Simulation summary

crystal	space group	case	theory	remark	result	observed
Zr$_{3}$CN	R$\bar{3}$	-	GGA-PBEsol	-	formation energy -1.15 eV per atom	-
α-PbO2-type SnO$_{2}$(001)	Pbcn	5.3 Å thick film	GGA-PBEsol	-	mean nearest-neighbor separation 2.000 Å; film thickness measured between the outermost atomic centers 4.350 Å; shortest nearest-neighbor distance 1.971 Å	-
Mn$_{2}$CdSi(110)	P4/mmm	3.9 Å thick film	RPBE	doubtful: it includes the strain energy of another functional's geometry	γ$_{surf}$ 1.01 J/m²	-
cubic SrZrO$_{3}$	Pm$\bar{3}$m	-	GGA-PBE	-	theoretical band gap 3.33 eV	-
HgCdSe$_{2}$	P3m1	-	HSEsol	-	theoretical smallest direct gap 0.395 eV	-
MgIn$_{3}$	I4/mmm	-	GGA-PBE	-	DOS near E$_{F}$ (about ±0.4 eV) 0.457 states/eV per atom	-
YCuAs$_{2}$(100)	P4/nmm	5.8 Å thick film	GGA-PBEsol	-	γ$_{surf}$ 1.37 J/m²	-
Sc2In3AlN6	Pm	Pb substituting for In (site 2 of 3), 1 in 6	r²SCAN	-	lattice parameter along the a axis 5.577 Å; lattice parameter b 3.221 Å; unit-cell parameter c 7.929 Å; average distance from the dopant site to its 6 nearest neighbors 2.451 Å; ΔV$_{atom}$/V$_{atom}$ 2.498 %	-
WP	P$\bar{6}$m2	neutral interstitial carbon atom, tungsten-rich, 36 atoms/cell	GGA-PBE	-	E$_{f}$ 3.75 eV	-
RuNiAl$_{2}$	P4/mmm	-	r²SCAN	-	DOS near E$_{F}$ (about ±0.2 eV) 0.327 states/eV per atom; mean magnitude of the group velocity on the Fermi surface 5.551 10⁵ m/s	-
TaTiSi$_{2}$	-	thin (100)-oriented layer, approximately 10 Å thick, indexed in the ordered unit cell, with Zr on the outermost Ti sites	r²SCAN	-	theoretical band gap 0.00 eV	-
β-Si$_{3}$N$_{4}$(0001)	-	5.9 Å thick film	HSE06@PBE	-	theoretical band gap 3.64 eV	bulk Si3N4 (amorphous): band gap 5.0 eV (approximate value)
cubic BaSnO$_{3}$	Pm$\bar{3}$m	-	rigid-ion Morse (force field)	-	V/N 14.0 Å³ per atom	volume 13.87 Å³/atom (diffraction)
CaMnAsBi	I-4m2	Ni substituting for Mn, under +3% of biaxial strain in the (001) plane (on the ordered crystal's own axes), 1 in 10	GGA-PBE	doubtful: the moment doesn't fit the electron count, so bands are partly filled on this k-mesh	net spin magnetization integrated over the cell 3.286 μ_B; largest on-site spin moment 3.524 μ_B	-
WTa(010)	Cmmm	13.7 Å thick film	EAM (force field)	-	γ$_{surf}$ 2.26 J/m²	-
CrTaO4	Cmmm	(010) surface, 6.6 Å film	GGA-PBEsol	-	largest on-site spin moment 2.764 μ_B	-
RbYOS	Pmm2	-	GGA-PBEsol	-	lattice parameter along the a axis 3.726 Å; lattice parameter b 4.335 Å; unit-cell parameter c 6.846 Å	-
MgHgS$_{2}$(110)	P4/mmm	16.3 Å thick film	GGA-PBE	-	theoretical band gap 0.00 eV	-
Ga$_{2}$AlSb$_{3}$	P3m1	neutral antimony vacancy (site 2 of 6), 36 atoms per supercell, pure elements as reference	PBE+D3	doubtful: it includes the strain energy of another functional's geometry	E$_{f}$ 2.39 eV	-
In$_{2}$AlAs$_{2}$Sb(100)	Imm2	6.4 Å thick film	PW91	-	electron affinity χ 4.59 eV	-
TlGaSSe	-	neutral sulfur-on-selenium antisite defect in a sheet, simulation box of 36 atoms	PBE+D3(BJ)	doubtful	electron affinity χ 4.86 eV	-
NbSi$_{2}$	P3$_{2}$12	-	r²SCAN	-	lattice parameter along the a axis 4.794 Å; unit-cell parameter c 6.575 Å	-
pyrite-type FeSe$_{2}$(001)	-	5.7 Å thick film	GGA-PBEsol	doubtful	electron affinity χ 4.65 eV	-
RbNaLi$_{2}$O$_{2}$(100)	Pmn2$_{1}$	6.9 Å thick film	HSE06@PBE	-	electron affinity χ 1.35 eV	-